First-principles data

Formula, Symmetry, Case, Theory, Remark, Maximum zone-center phonon frequency (no LO-TO splitting) [1/cm], observed
iron diboride, "Pmmn, orthorhombic", -, r²SCAN, without LO-TO splitting, 854, -
Cu2Lu2S3Se3Sr2, "Cm, monoclinic", +1.5% [010] uniaxial strain, r²SCAN, without LO-TO splitting, 287, -
disilver carbonate, "P21/m, monoclinic", +0.75% biaxial strain parallel to (010), PET-OMat-S+D3(BJ) (machine-learned potential), without LO-TO splitting, 1481, -
Zr4RuPd, P4/mmm, -, SevenNet-l3i5 (machine-learned potential), doubtful: it relaxed to a cell whose proportions differ from the given one's by over 8%; without LO-TO splitting, 178, -
AsAuCu2Te4, "I-42m, tetragonal", using the AgCu2AsTe4 cell parameters, GGA-PBEsol, without LO-TO splitting, 190, -
hexagonal molybdenum monophosphide, -, [11-20]–[1-100] shear strain: +2.25%, MACE-MPA-0 (machine-learned potential), without LO-TO splitting, 231, "unstrained MoP (P-6m2): highest zone-centre phonon = 409 cm⁻¹ (single crystal, Raman at room temperature)"
potassium sulfhydrate, "P21/m, monoclinic", -, GGA-PBEsol, without LO-TO splitting, 2551, -
Ni2As, P4/nmm, -, GGA-PBEsol, without LO-TO splitting, 286, -
D022 Ni3V, "I4/mmm, tetragonal", -, HSE, without LO-TO splitting, 286, -
AsN6Sb, "R3, rhombohedral", -, GGA-PBEsol, without LO-TO splitting, 908, -
Ag4InLa, "F-43m, cubic", -, r²SCAN, without LO-TO splitting, 212, -
Au2Pd3Zr, "Cmmm, orthorhombic", -, EAM (force field), without LO-TO splitting, 198, -